Simulation summary

DFT-r2SCAN predicts that Rb4Na2PAs [P-6m2] has a mean atomic volume of 35 Å3/atom. DFT (LDA) predicts that Sr2YScNi4Zn2 [C222] has a mean atomic volume of 18 Å3/atom. HSE12 predicts that F2 Fe2 O1 S2 Sr2 [I4/mmm, tetragonal] has a mean atomic volume of 16 Å3/atom. Experiment gives F2 Fe2 O1 S2 Sr2 (I4/mmm) a volume of 16.32 Å³/atom (293 K, diffraction). DFT-PBEsol predicts that CaAu2Si2 [I4/mmm] has a mean atomic volume of 19 Å3/atom. In experiments on it, the volume is 18.70 Å³/atom (diffraction). PET-OMat-S+D3(BJ) (machine-learned potential) gives Ga1 P1 Sr1 [P3m1, trigonal] a mean atomic volume of 24 Å3/atom. MACE-MPA-0 (machine-learned potential) predicts that ScZrIr2 [P4/mmm] (remark: doubtful: it relaxed to a cell whose proportions differ from the given one's by over 8%) has a mean atomic volume of 18 Å3/atom. MACE-MPA-0 (machine-learned potential) gives Ca1 In1 N1 Sr2 [P4/mmm, tetragonal] a mean atomic volume of 29 Å3/atom. DFT-r2SCAN predicts that O1 Sr1 Te1 Zn1 [P6₃mc, hexagonal] has a mean atomic volume of 24 Å3/atom. DFT-PBEsol gives Sr2NiZnN [P4/mmm] a mean atomic volume of 20 Å3/atom. PET-OMAD-S (machine-learned potential) predicts that Ge2 La2 Se1 [R3̄m, rhombohedral] (at 8 GPa) has a mean atomic volume of 23 Å3/atom. DFT-HSE06 predicts that C3 Nb3 Zr1 [R3m, rhombohedral] (at 1.5 GPa) has a mean atomic volume of 13 Å3/atom. PET-OMat-S (machine-learned potential) predicts that Mo1 Nb1 Si2 [P3m1, trigonal] has a mean atomic volume of 16 Å3/atom. PET-MAD-S 1.6 (machine-learned potential) gives Cs1 I3 Zn1 [Cmc2₁, orthorhombic] (at 6 GPa) a mean atomic volume of 33 Å3/atom. DFT-PBEsol gives Sn2Cd3SSe4 [Imm2] a mean atomic volume of 30 Å3/atom. DFT-HSE06 predicts that chalcopyrite copper gallium diselenide (+2.25% biaxial strain in the (110) plane) has a mean atomic volume of 23 Å3/atom. When unstrained CuGaSe2 (I-42d) is measured, the volume is 21.76 Å³/atom (293 K, diffraction). DFT-r2SCAN predicts that wurtzite ZnO [P63mc] (-1% biaxial strain in the (10-10) plane) has a mean atomic volume of 12 Å3/atom. Experiment gives unstrained ZnO (P63mc) a volume of 11.90 Å³/atom (293 K, diffraction). DFT-PBEsol gives Ge1 La1 Ta1 [P4/nmm, tetragonal] a mean atomic volume of 23 Å3/atom. DFT-PBEsol gives Pd1 Pt1 Sb2 [P3̄m1, trigonal] a mean atomic volume of 20 Å3/atom. TM gives Ru3 Ti1 [Pm3̄m, cubic] a mean atomic volume of 14 Å3/atom. DFT-HSE06 gives Eu4 S1 Se2 Te1 [Cmmm, orthorhombic] a mean atomic volume of 31 Å3/atom. DFT-r2SCAN gives Cl3 Cs1 [R3̄m, rhombohedral] a mean atomic volume of 32 Å3/atom. DFT-r2SCAN predicts that Co2 Ni1 Pd1 Zr2 [C2/m, monoclinic] has a mean atomic volume of 14 Å3/atom. DFT-r2SCAN gives calcium tungstate [I4₁/a, tetragonal] a mean atomic volume of 13 Å3/atom. When it is measured, the volume is 13.03 Å³/atom (diffraction). DFT-r2SCAN predicts that Mg2ZnAl [P63/mmc] has a mean atomic volume of 19 Å3/atom. rVV10 predicts that S2 Se4 Sn1 Ti1 Zr1 [Cm, monoclinic] has a mean atomic volume of 25 Å3/atom. PET-OMat-S+D3(BJ) (machine-learned potential) predicts that Al1 As3 Ga3 P1 [P3m1, trigonal] (-1% biaxial strain in the (0001) plane) has a mean atomic volume of 22 Å3/atom. MACE-MPA-0 (machine-learned potential) predicts that Hg1 S4 Zn3 [Cm, monoclinic] (at 1 GPa) has a mean atomic volume of 22 Å3/atom. vdW-DF-cx predicts that B4 Ta1 V1 [P6/mmm, hexagonal] (2 + 2 superlattice) has a mean atomic volume of 8 Å3/atom. r²SCAN+rVV10 predicts that Pt2 S1 Se5 Sn1 [P3m1, trigonal] has a mean atomic volume of 22 Å3/atom. DFT-PBEsol gives K1 Rb1 Se5 [Cm, monoclinic] a mean atomic volume of 29 Å3/atom. PET-OMat-S (machine-learned potential) gives Ag2 Ge1 Hg1 S4 [I4̄2m, tetragonal] a mean atomic volume of 24 Å3/atom. DFT-r2SCAN gives pyrochlore Lu₂V₂O₇ [Fd3̄m, cubic] a mean atomic volume of 11 Å3/atom.